DFT results

Calculations on MnPd2Ni (space group Pmm2) with PET-OMat-S (machine-learned potential) (remark: without LO-TO splitting) yield a maximum zone-center phonon frequency (no LO-TO splitting) of 221 cm-1.

Calculations on YAgSTe (space group Pmm2) with PET-OMat-S+D3(BJ) (machine-learned potential) (remark: without LO-TO splitting) yield a maximum zone-center phonon frequency (no LO-TO splitting) of 318 cm-1.

With DFT-PBE, we obtain for SiGe (space group P21/m) (under biaxial strain of +2.4% in the (001) plane, other dimensions fixed) (remark: without LO-TO splitting) a maximum zone-center phonon frequency (no LO-TO splitting) of 454 cm-1. Experimentally, Si0.5Ge0.5 (diamond-type random alloy, Fd-3m) has a highest zone-centre phonon of 490 cm⁻¹ (film, 300 K, Raman scattering).

Calculations on tellurium-I (-0.75% uniaxial strain parallel to [11-20]) with DFT (LDA) (remark: without LO-TO splitting) yield a maximum zone-center phonon frequency (no LO-TO splitting) of 124 cm-1. When unstrained Te (trigonal, P3121) is measured, the highest zone-centre phonon is 140 cm⁻¹ (300 K, Raman scattering).